Calculations on Ti₂N₂Se (P-3m1) with r2SCAN+D3(BJ) yield an average volume per atom of 12.6 Å3/atom.
Calculations on UAgSb2 (P4/nmm) with GGA-PBEsol yield an average volume per atom of 23.1 Å3/atom.
Calculations on Zr₆Ag₇F₃₁ (R-3) (under uniaxial strain of -0.5% in the [11-20] direction) with HSE yield an average volume per atom of 12.8 Å3/atom. Experiment gives unstrained Zr6Ag7F31 (R-3) a volume of 12.61 Å³/atom (diffraction).
Calculations on chalcopyrite CuBSe₂ (pressurized to 12 GPa) with PET-OMAD-S (machine-learned potential) yield an average volume per atom of 15.0 Å3/atom.
With r²SCAN, we obtain for alpha-VSr₂O₄ (-1% biaxial strain parallel to (100)) an average volume per atom of 13.0 Å3/atom. When unstrained VSr2O4 (I4/mmm) is measured, the volume is 13.22 Å³/atom (diffraction).
With r²SCAN, we obtain for Hg₂BeSSe₂ (P3m1) an average volume per atom of 19.9 Å3/atom.
Calculations on Cd₃Hg₃SSe₅ (P3m1) with r²SCAN yield an average volume per atom of 28.7 Å3/atom.
Calculations on Ga₃AlNiCe (Cmcm) with MACE-MPA-0 (machine-learned potential) yield an average volume per atom of 17.6 Å3/atom.
With GGA-PBEsol, we obtain for LiSeAsS (Cm) an average volume per atom of 19.6 Å3/atom.
With PET-MAD-S 1.6 (machine-learned potential), we obtain for Pb₃MgSe₂Te₂ (R3m) an average volume per atom of 30.0 Å3/atom.
Calculations on Ta2N (P-31m) with GGA-PBEsol yield an average volume per atom of 13.1 Å3/atom.
Calculations on Hf2Pd3Au4 (C2/m) with PET-MAD-S 1.6 (machine-learned potential) yield an average volume per atom of 16.9 Å3/atom.